Simulation summary

When γ′-trinickel aluminide is calculated with DFT-r2SCAN, the largest site-resolved magnetic moment is 0.36 Bohr magnetons, the saturation magnetisation μ_0M_s is 0.24 T, the Fermi-level spin polarization magnitude is 60 % and the lowest energy among non-FM spin configurations, referenced to FM is 27 meV per magnetic atom. When it is measured, the ordered moment is 0.075 μB (cubic Cu3Au type (L1_2), for Ni, magnetisation) and the saturation moment per atom is 0.0563 μB (magnetization measurement). We ran DFT-r2SCAN on triclinic Co3Ca4C5 (space group No. 2) and found that its largest site-resolved magnetic moment is 1.48 Bohr magnetons, its saturation magnetisation μ_0M_s is 0.00 T and its lowest energy among non-FM spin configurations, referenced to FM is -70 meV per magnetic atom. When tetragonal AlNi7 (space group No. 139) is calculated with DFT-r2SCAN, the largest site-resolved magnetic moment is 0.77 Bohr magnetons, the saturation magnetisation μ_0M_s is 0.51 T, the Fermi-level spin polarization magnitude is 58 % and the lowest energy among non-FM spin configurations, referenced to FM is 31 meV per magnetic atom. When Ruddlesden-Popper dicalcium manganate (space group No. 142) is calculated with DFT-r2SCAN, the largest site-resolved magnetic moment is 2.38 Bohr magnetons, the saturation magnetisation μ_0M_s is 0.00 T and the lowest energy among non-FM spin configurations, referenced to FM is -48 meV per magnetic atom. As measured, Ca2MnO4 (I41/acd) has an ordered moment of 2.6 μB (for Mn, 1.5 K, neutron powder diffraction). We ran r2SCAN+rVV10 on tetragonal BiY2 (space group No. 129) (remark: the magnetic order is undecided) and found that its largest site-resolved magnetic moment is 0.25 Bohr magnetons, its saturation magnetisation μ_0M_s is 0.04 T, its Fermi-level spin polarization magnitude is 20 % and its lowest energy among non-FM spin configurations, referenced to FM is 3 meV per magnetic atom. When rhombohedral Al2CoFe4 (space group No. 166) is calculated with DFT-r2SCAN, the largest site-resolved magnetic moment is 2.80 Bohr magnetons, the saturation magnetisation μ_0M_s is 1.54 T, the Fermi-level spin polarization magnitude is 50 % and the lowest energy among non-FM spin configurations, referenced to FM is 8 meV per magnetic atom. When perovskite RuPbO3 (space group No. 62) is calculated with DFT-r2SCAN, the largest site-resolved magnetic moment is 1.11 Bohr magnetons, the saturation magnetisation μ_0M_s is 0.38 T, the Fermi-level spin polarization magnitude is 96 % and the lowest energy among non-FM spin configurations, referenced to FM is 30 meV per magnetic atom. When monoclinic VCa5O6 (space group No. 12) is calculated with DFT-r2SCAN, the largest site-resolved magnetic moment is 2.23 Bohr magnetons and the lowest energy among non-FM spin configurations, referenced to FM is -70 meV per magnetic atom.